We ran r2SCAN+rVV10 on CsCdP (space group P4/nmm, #129) and found that its bulk elastic modulus is 28 GPa.

When CsClF (space group I4/mcm, #140) is calculated with r²SCAN, the total magnetic moment per atom is 0.00 μB/atom.

We ran r2SCAN+U on KFeAs₂O₇ (space group P2₁, #4) and found that its V/N is 13.9 Å^3/atom.

When Ag₂AuSbTe₃ (space group Cc, #9) is calculated with r2SCAN+rVV10, the theoretical volume deformation potential aV of the bandgap is 2.19 eV, the dE_g/dP is -64.8 meV per GPa and the theoretical hydrostatic deformation potential of the lowest direct gap (dE_g^dir/dlnV) is 2.70 eV.

We ran r²SCAN on RbLaTe4 (space group P4/nbm) and found that its total magnetic moment per atom is 0.00 μB/atom.

We ran r2SCAN+U fit to orders on Fe2O3 (space group Cmc21) (transition: Néel) and found that its Curie–Weiss temperature ΘCW from exchange parameters fitted to magnetic orderings is -1725 K. When Fe2O3 (hematite, R-3c) is measured, the Curie-Weiss temperature is -2000 K.

We ran a study of an altermagnet's splitting in HSE06 (with r2SCAN+U's k-mesh correction) on Ni2(AsO4)Cl (space group I41/amd) and found that its mean altermagnetic spin-splitting energy calculated with the HSE06 hybrid functional is 0.043 eV.

We ran PBE0 on B₂SO₆ (space group P6/mcc, #192) and found that its V/N is 14.6 Å^3/atom.

When ZnMoTeO₆ (space group P2₁2₁2, #18) is calculated with r²SCAN, the D_calc is 5.37 g/cm^3, the signed distance to the hull of all other phases (positive above) is 4 meV atom⁻¹ and the cohesion energy is 4.59 eV/atom. Measurements on ZnMoTeO6 (P21212) find a density of 5.412 g/cm³ (orthorhombic, from X-ray cell).

When AgNbS₂ (space group P6₃/mmc, #194) is calculated with r²SCAN, the D_calc is 6.23 g/cm^3 and the cohesion energy is 4.66 eV/atom.

We ran r²SCAN on TaIrAs (space group Pnma) and found that its enthalpy of formation is -0.31 eV/atom.

We ran r2SCAN+rVV10 on LiErS₂ (space group R3̄m, #166) and found that its V/N is 19.6 Å^3/atom.

When Ba₂CoNbO₆ (space group I4/mmm, #139) is calculated with r2SCAN+U, the enthalpy of formation is -2.76 eV/atom.

When HfMn₃Rh₃Pd (space group R3̄m, #166) is calculated with r²SCAN, the total magnetic moment per atom is 1.74 μB/atom.

When Ca₂Pt₉B₄ (space group P3̄m1, #164) is calculated with r²SCAN, the D_calc is 13.35 g/cm^3, the cohesion energy is 5.98 eV/atom and the density of states at the Fermi level is 0.31 per eV per atom.

When CrMn₃N (space group P4/mmm, #123) is calculated with GGA-PBE, the total magnetic moment per atom is 0.12 μB/atom.

When BaCaPt (space group Pnma, #62) is calculated with r²SCAN, the total magnetic moment per atom is 0.00 μB/atom.

When LiScS2 (space group Pm) is calculated with r²SCAN, the enthalpy of formation is -1.99 eV/atom.

We ran GGA-PBE on V₁₂Ga (space group I4/m, #87) and found that its total magnetic moment per atom is 0.00 μB/atom.

When BeB₂O₄ (space group Pc, #7) is calculated with GGA-PBE, the enthalpy of formation is -2.45 eV/atom.

We ran r²SCAN on Gd₄Rh₇Pb₆ (space group Im3̄m, #229) and found that its enthalpy of formation is -0.56 eV/atom.

When Rb5Ni4O9 (space group Imm2) (species: Rb) is calculated with r²SCAN, the energy given off on taking up solid Rb is 1.64 eV per Rb atom and the first-stage gravimetric Rb uptake capacity is 21.2 %.

We ran r²SCAN on KAgCdTe₂ (space group I4̄m2, #119) and found that its D_calc is 5.40 g/cm^3, its signed distance to the hull of all other phases (positive above) is 13 meV atom⁻¹ and its cohesion energy is 2.54 eV/atom.

When K₂AgCrF₆ (space group Fm3̄m, #225) is calculated with r2SCAN+U, the D_calc is 3.78 g/cm^3 and the signed distance to the hull of all other phases (positive above) is 7 meV atom⁻¹.

When BaIClF (space group I4/mmm, #139) is calculated with r²SCAN, the D_calc is 3.88 g/cm^3, the signed distance to the hull of all other phases (positive above) is 90 meV atom⁻¹ and the cohesion energy is 4.00 eV/atom.

We ran r²SCAN on La₃FeO₆ (space group Cmc2₁, #36) and found that its enthalpy of formation is -3.23 eV/atom.

We ran r²SCAN on PdPbSn (space group Cmce, #64) (no spin) and found that its D_calc is 10.31 g/cm^3, its cohesion energy is 3.67 eV/atom and its density of states at the Fermi level is 0.38 per eV per atom.

When K₂BaS₂ (space group P3̄m1, #164) is calculated with HSE, the theoretical smallest valence-to-conduction band separation at the same k-point is 3.77 eV.

When Y₅Fe₁₀Ir₃ (space group C2/m, #12) is calculated with GGA-PBE, the D_calc is 9.00 g/cm^3, the signed distance to the hull of all other phases (positive above) is 40 meV atom⁻¹, the cohesion energy is 5.42 eV/atom and the density of states at the Fermi level is 0.87 per eV per atom.

We ran r2SCAN+rVV10 on Ba2YInSe5 (space group Cmc21) and found that its theoretical band gap is 1.58 eV. In experiments on it, the band gap is 2.31 eV (powder, diffuse reflectance).

When RbLi2F3 (space group Pbcn) is calculated with r²SCAN, the total magnetic moment per atom is 0.00 μB/atom.

We ran GGA-PBE on molybdenum(III) fluoride (space group Pm3̄m, #221) and found that its theoretical smallest valence-to-conduction band separation at the same k-point is 1.74 eV.